Simulation summary

1. dimanganese antimonide (Mn$_2$Sb) [P-62m]: optB86b-vdW density of states within about 0.2 eV of the Fermi energy 0.994 states/eV per atom, spin polarization near E$_F$ -72.20 %, maximum atom-resolved spin moment 3.040 μ_B; vs observed: Mn2Sb (P4/nmm): ordered moment = 3.9 μB (for Mn, site II, neutron diffraction)
2. Li4CuFeO4 [P2/m]: MACE-MPA-0 (machine-learned potential) Voigt–Reuss–Hill shear modulus 42.44 GPa, aggregate Young's modulus Y (VRH) 107.4 GPa, Poisson's ratio (Voigt–Reuss–Hill average) 0.265, polycrystalline longitudinal elastic wave velocity v$_l$ 6.161 km s⁻¹, polycrystalline shear wave velocity 3.485 km s⁻¹, Debye temperature from elastic constants 535.0 K
3. ordered Mo$_{0.5}$W$_{0.5}$N [P-6m2], P-6m2 order with 8% unlike pairs: PBEsol density of states within about 0.4 eV of the Fermi energy 0.541 states/eV per atom
4. rock-salt scandium mononitride: PBE E$_{form}$ -1.92 eV atom⁻¹; vs observed: formation enthalpy = -284.5 kJ/mol (single crystal, 298 K)
5. Ta2Nb2CN3 [I4/mmm]: PBEsol average volume per atom 10.6 Å3/atom
6. ordered InGa$_{0.5}$Al$_{0.5}$O$_3$ [Cm]: PBE (remark: doubtful: it includes the strain energy of another functional's geometry) E$_{form}$ -1.83 eV atom⁻¹
7. O$_9$Pb$_3$Ti$_2$Zr [P4/mmm]: r2SCAN m$_e$* 0.78 mₑ
8. GaAlP2 [P3m1]: PBEsol Voigt–Reuss–Hill shear modulus 47.68 GPa, aggregate Young's modulus Y (VRH) 120.7 GPa, elastic stiffness c11 155.9 GPa, elastic stiffness c12 57.29 GPa, elastic stiffness c13 41.41 GPa
9. tausonite (strontium titanium oxide), +2% uniaxial strain along [110]: PBE average volume per atom 12.4 Å3/atom; vs observed: unstrained SrTiO3 (Pm-3m): volume = 11.91 Å³/atom (diffraction)
10. HfMnPTe$_2$, freestanding sheet: RPBE (remark: doubtful) spin polarization near E$_F$ 4.42 %
11. ordered In$_{0.5}$Al$_{0.5}$N [P3m1]: r2SCAN m$_e$* 0.17 mₑ
12. AlLaO$_6$Y$_2$ [P3m1]: MACE-MPA-0 (machine-learned potential) (remark: without LO-TO splitting) highest-frequency Γ mode without LO–TO splitting 644 cm^-1
13. octalithium stannate (Li$_8$SnO$_6$) [R-3], at 9 GPa: HSE06@PBE calculated electronic band gap 6.42 eV
14. Sb4Se3SI4 [Pm], +1% uniaxial strain along [100]: PBE+D3(BJ) average volume per atom 30.4 Å3/atom
15. SiGe [R3]: optB88-vdW bulk modulus K 64 GPa
16. WMoSe2Te2 [P3m1], +1.5% biaxial strain in the (0001) plane: PBE+D3(BJ) average volume per atom 22.4 Å3/atom
17. TiO2 [Fd-3m], -1.2% biaxial strain in the (001) plane: LAK calculated electronic band gap 3.81 eV; vs observed: unstrained TiO2 (phase not stated): band gap = 3.03 eV (300 K)
18. bcc indium metal: revTPSS average volume per atom 25.5 Å3/atom; vs observed: In (I4/mmm): volume = 25.49 Å³/atom (diffraction)
19. CaCu5 [F-43m]: PBE+D4 calculated electronic band gap 0.00 eV
20. Al$_2$CS [P3m1]: rSCAN E$_{form}$ -0.63 eV atom⁻¹
21. ordered PbS$_{0.25}$Se$_{0.75}$ [P-6m2]: PBEsol (remark: doubtful) average ε$_∞$ 11.57, n$_{avg}$ (long-wavelength limit, mean over directions) 3.401
22. Ag$_5$Ge$_2$ [R-3m], -0.5% biaxial strain in the (10-10) plane: PET-OMat-S (machine-learned potential) E$_{strain}$ 0.118 meV per atom, average in-plane stress (tensile positive) -0.183 GPa
23. magnesium germanium nitride (MgGeN$_2$) [P3m1]: r²SCAN+D3(BJ) average volume per atom 11.9 Å3/atom
24. rock-salt GeSe [Fm-3m]: PBEsol mass per unit volume 5.852 g/cm³, average nearest-neighbor distance 2.781 angstrom, lattice parameter a 5.562 angstrom, Se-site bond length averaged over the 6 nearest neighbours 2.781 angstrom; vs observed: a = 5.73 Å (high-temperature cubic B1); GeSe (orthorhombic, Pnma): density = 5.56 g/cm³